Formula	Symmetry	Case	Theory	Calculated minimum direct band gap [eV]	experiment
Ba1 O6 Sr1 Zr2	Imm2	under 16 GPa	HSE06@PBE	5.636	-
Al4 B1 N6 Y1	P3m1	-	DFT-LDA	2.610	-
α-NaS	P-62m	at 1 GPa	GLLB-SC	2.889	-
strontium titanate	Imma	-	r²SCAN+rVV10	2.275	SrTiO3 (Pm-3m): smallest direct gap 3.74 eV (photoelectrolysis quantum efficiency)
Mg1 O6 Pb2 Te1	Fm-3m	-	mBJ+SOC	3.871	-
Mo1 Se8 W3	Pmm2	(010) biaxial strain, ε∥ = +3%, ε⊥ = 0	PBE0@PBE	2.250	-
Sc2BiAlO6	R3	-	HSE03	3.479	-
Mo2 S1 Se3	-	2D form, εyy = +2%, other strain components zero, y in-plane and ⊥ shortest lattice vector	r2SCAN meta-GGA	1.614	-
lutetium chloride	P6_3/m	-	HSE03	4.933	-
lanthanum scandate	R-3c	under 2 GPa	DFT (PBEsol)	3.998	LaScO3 (Pnma) at ambient pressure: band gap 6.0 eV (onset of optical conductivity)
demicheleite-(Cl) (bismuth sulfochloride)	-	(001) biaxial strain, ε∥ = +3%, ε⊥ = 0	PBE0@PBE	3.191	unstrained BiSCl (Pnma): band gap 1.89 eV (experimental value quoted from Springer Materials)
Ba1 Hf2 O6 Sr1	P4/mmm	(001) biaxial strain, ε∥ = +3%, ε⊥ = 0	r²SCAN+rVV10	4.316	-
SnSiO4	C2	at 3 GPa	HSE06 hybrid DFT	4.874	-
orthorhombic Ba2SiO4	Pnma	-	DFT (PBEsol)	4.901	-
Al3P2As	P3m1	-2.4% biaxial strain in the (0001) plane	GW (G0W0 from LDA)	2.935	-
4H-silicon carbide	P6_3mc	biaxially strained by -3.6% in the (0001) plane	HSE06@PBE	4.233	unstrained SiC (3C, F-43m): smallest direct gap 6.0 eV (298 K)
trigonal selenium	-	biaxially strained by -2% in the (11-20) plane	DFT-LDA	0.526	unstrained Se (P3221): smallest direct gap 1.95 eV (at an unstated temperature)
silver gallium sulfide	I-42d	cell parameters taken from AgGaSe2	HSE06@PBE	1.804	unstrained AgGaS2 (chalcopyrite, I-42d): band gap 2.75 eV
Mg2CdZnS4	C2/m	-	r2SCAN meta-GGA	1.859	-
Sr2AlTaO6	P4/mmm	-	HSE06@PBE	3.559	-
tetragonal YOCl	P4/nmm	+3% biaxial strain in the (001) plane	DFT-LDA	4.811	-
thallium bismuth sulfide	R-3m	-	GLLB-SC	1.307	band gap 0.4 eV
InGa2AlS6	R3	-	revTPSS	1.540	-
Al1 N5 Sc3 Y1	Cm	-	MS2	1.553	-